DFT results

Hg3Se2Br2 (C2/m) / PBE0 / computed band gap: 3.19 eV; vs experiment: band gap = 2.22 eV (direct)
Ba₃InS₄Cl (I4/mcm), structure relaxed with r2SCAN+rVV10 / r2SCANh / computed band gap: 3.91 eV
ZrSiO4 (I41/amd) / BEEF-vdW / computed band gap: 4.58 eV; vs experiment: band gap = 6.5 eV (body-centred tetragonal, approximate)
K2Ce(PO4)2 (I41/amd), on the r2SCAN structure / HSE06 hybrid DFT / computed band gap: 3.16 eV; vs experiment: K2Ce(PO4)2 (P21/c): band gap = 2.46 eV (optical absorption)
Na2Ti6O13 (C2/m), on the r2SCAN structure / PBE0 / computed band gap: 5.41 eV; vs experiment: band gap = 3.5 eV (powder)
InF₃ (R3̄c), r2SCAN-optimized structure / G0W0@r2SCAN / computed band gap: 8.56 eV; vs experiment: band gap = 8.2 eV
defect stannite HgIn₂Te₄ / revPBE / computed band gap: 0.49 eV; vs experiment: band gap = 0.9 eV (defect stannite, single crystal, 300 K, direct, E perpendicular to c, electroreflectance)
Na₂Ti₃O₇ (P2₁/m), r2SCAN-optimized structure / CAM-B3LYP / computed band gap: 7.96 eV; vs experiment: optical gap = 3.7 eV (pristine, undoped, UV-vis diffuse reflectance)
orthorhombic LiGaSe₂, r2SCAN-optimized structure / DD-r2SCANH with spin-orbit coupling / computed band gap: 3.70 eV; vs experiment: band gap = 3.13 eV (295 K, optical transmittance)
α-MoO₃ (Pnma), structure relaxed with r2SCAN+rVV10 / G0W0@PBE / computed band gap: 3.56 eV; vs experiment: band gap = 2.8 eV (powder, diffuse reflectance)
Sr₂SnSe₅ (P2₁2₁2), structure relaxed with r2SCAN+rVV10 / G0W0@r2SCAN / computed band gap: 2.06 eV
TlTaS₃ (Pnma) / r2SCAN0 / computed band gap: 2.01 eV; vs experiment: optical gap = 0.78 eV (at an unstated temperature)
CsSmCdSe3 (Cmcm), on the r2SCAN+rVV10 structure / G0W0@HSE06 (remark: 4f levels left out) / computed band gap: 3.81 eV; vs experiment: band gap = 2.47 eV (single crystal, (010) face)
Nb₃Se₅Cl₇ (P2₁/m), structure relaxed with r2SCAN+rVV10 / HSE06 with spin-orbit coupling / computed band gap: 2.00 eV; vs experiment: band gap = 1.49 eV (monoclinic, 300 K)
B1 YN, r2SCAN-optimized structure / QSGW with the vertex / computed band gap: 1.57 eV; vs experiment: band gap = 1.5 eV
thortveitite-type Mn2P2O7 (C2/m) / B3LYP / computed band gap: 5.49 eV
tetragonal Pb₃O₄ / RPBE / computed band gap: 1.14 eV; vs experiment: band gap = 2.14 eV (red lead)
YCl3 (C2/m) / revPBE (remark: it relaxed far from the starting structure) / computed band gap: 5.17 eV
Cs₂CuNbSe₄ (Fddd) / HSEsol / computed band gap: 2.57 eV
CsYZnSe₃ (Cmcm), structure relaxed with r2SCAN+rVV10 / G0W0@r2SCAN / computed band gap: 3.81 eV; vs experiment: band gap = 2.29 eV ((001) face, optical)
cubic CdF₂ / B3LYP / computed band gap: 5.24 eV; vs experiment: band gap = 8.0 eV (cubic fluorite)
RhSb₃ (Im3̄), r2SCAN-optimized structure / HSE06 with spin-orbit coupling / computed band gap: 0.10 eV
cubic Y2O3 (Ia-3), on the r2SCAN structure / an optimally tuned hybrid with spin-orbit coupling / computed band gap: 6.54 eV; vs experiment: band gap = 5.6 eV (approximate)
Tl₃VS₄ (I4̄3m), structure relaxed with r2SCAN+rVV10 / DD-r2SCANH with spin-orbit coupling / computed band gap: 2.86 eV; vs experiment: band gap = 1.76 eV (cubic, photoconductivity)
NaBrO₃ (P2₁3) / HSE06+D3 / computed band gap: 6.53 eV; vs experiment: optical gap = 4.85 eV (single crystal, fundamental absorption, indirect transitions, optical absorption)
KLuW₂O₈ (C2/c) / revPBE / computed band gap: 3.60 eV
tetragonal TbPO₄ / SCAN (remark: 4f levels left out) / computed band gap: 6.67 eV
OsGe₂ (C2/m) / BEEF-vdW / computed band gap: 0.00 eV
La3Te4 (I-43d) / HSE06 hybrid DFT / computed band gap: 0.00 eV
Cs3As (P63cm) / r2SCAN0 / computed band gap: 1.27 eV
wittichenite BiCu₃S₃ / HSEsol / computed band gap: 1.73 eV; vs experiment: optical gap = 1.45 eV (approximate value)
Cs₂AgF₄ (Cmce) / SCAN / computed band gap: 0.96 eV; vs experiment: Cs2AgF4 (phase not stated): optical gap = 2.2 eV (optical absorption)